Q: What does PBE+D3 give for N on the O site (next to 3 Mg and 1 Zn) in ordered Mg₀.₅Zn₀.₅O (P3m1, no. 156) (under +0.8% of biaxial strain in the (0001) plane, 5.56% N)?
A: The calculated maximum gap around the Fermi energy is 1.108 eV and the calculated occupied-unoccupied gap is 0.230 eV.
As measured, Mg0.5Zn0.5O (alloy, P63mc) has a band gap of 4.5 eV (film).

Task: estimate the BKS (force field) result for the (010) facet of O₂Si (Pna2₁, no. 33) (10.6 Å film) (remark: doubtful).
Answer: specific surface energy 2.79 J m⁻²
Measurements on O2Si (amorphous) find a mean surface energy of 0.27 J/m² (surface enthalpy).

Q: What does DFT-PBE give for a sheet of CrSiS3 (remark: not the ground state)?
A: The CBM depth below vacuum is 4.88 eV.

Task: estimate the DFT-PBEsol result for a 2D sheet of BrINi.
Answer: unit-cell parameter a 3.756 Å, avg. NN distance rNN 2.583 Å, distance between the outermost atomic planes 2.865 Å and average distance from Ni to its 6 nearest neighbors 2.600 Å

Task: estimate the EAM (force field) result for ordered Mo₀.₂₅W₀.₇₅ (Fm3̄m, no. 225).
Answer: cell volume per atom 15.9 Å3/atom

Task: estimate the DFT (LDA) result for ordered SbCl₁.₅I₁.₅ (P31m, no. 157).
Answer: reciprocal of the direction-averaged inverse hole effective mass 1.135 m_0

Q: What does PBE+D3(BJ) give for ordered Hf₀.₅Ti₀.₅SeTe (P2/m, no. 10)?
A: The calculated energy band gap is 0.00 eV.

Q: What does BLYP give for CuPdSn₈ (C222, no. 21)?
A: The density of states within about 0.4 eV of the Fermi energy is 0.474 states/eV per atom and the mixing enthalpy with respect to Ccce CuSn₄ and Ccce PdSn₄ is -1.766 meV/atom.

Q: What does DFT (LDA) give for a 2D sheet of S₆Sn₂Zr (C2/m, no. 12) (1 layer)?
A: The reciprocal of the direction-averaged inverse hole effective mass is 0.312 m_0.

Task: estimate the DFT-PBEsol result for Na on the Eu site in B₆Eu (Pm3̄m, no. 221) (1 in 4).
Answer: substitution energy 2.90 eV

Task: estimate the DFT (LDA) result for In on the Sn site in Si₅Sn (P3m1, no. 156) (1 in 4) (remark: doubtful: it includes the strain energy of another functional's geometry).
Answer: substitution energy 0.31 eV

Q: What does DFT-r2SCAN give for the (010) facet of orthorhombic CKNS (6.6 Å film)?
A: The specific surface energy is 0.19 J m⁻².

Q: What does PET-MAD-S 1.6 (machine-learned potential) give for the neutral Al vacancy (next to 8 Al, 3 Nb and 1 Ta) in ordered Ta₀.₅Nb₀.₅Al₃ (C2/m, no. 12) (24-atom cell, from the pure elements)?
A: The ΔEf is 2.27 eV.

Q: What does DFT-PBEsol give for Cs2Y2Hg2Se3S3 (Cm)?
A: The reciprocal of the direction-averaged inverse hole effective mass is 0.464 m_0 and the mixing enthalpy with respect to Cmcm CsYHgSe₃ and Cmcm CsYHgS₃ is 5.906 meV/atom.

Q: What does DFT-PBE give for the (100) facet of o-HfO₂ (Pca2₁, no. 29) (7.9 Å film)?
A: The avg. NN distance rNN is 2.009 Å, the film thickness (nucleus to nucleus) is 7.402 Å and the shortest interatomic distance d_min is 1.975 Å.

Task: estimate the PBE+D3(BJ) result for epsilon-InSe (P6̄m2, no. 187).
Answer: cell volume per atom 29.2 Å3/atom